Computed values

1. KVOTe (Pmm2, orthorhombic): DFT-PBEsol DOS within ~0.2 eV of EF 0.315 states/eV per atom, average vF 3.971 10⁵ m/s, spin polarisation in the vicinity of the Fermi level 60.61 %, maximum site-projected spin moment 2.062 Bohr magnetons
2. CdTe (P6_422, hexagonal), -1% uniaxial strain along [0001]: DFT-PBEsol mean atomic volume 30.4 A^3/atom [observed: unstrained CdTe (F-43m): volume 34.01 Å³/atom (diffraction)]
3. W2MoS5Se, two-dimensional crystal, -1% uniaxial strain along a shortest lattice vector: GFN1-xTB (tight binding) elastic strain energy 0.976 meV/atom, uniaxial stress as force per unit width (positive for tension) -1.048 N/m
4. ordered Ga1.5Al0.5O3 (Cm, monoclinic), -1.5% biaxial strain in the (010) plane, other dimensions held: revPBE theoretical smallest valence-to-conduction band gap at the same k-point 2.929 eV [observed: Ga1.5Al0.5O3 (alloy, monoclinic beta, C2/m): band gap 5.15 eV (film, XPS energy loss onset)]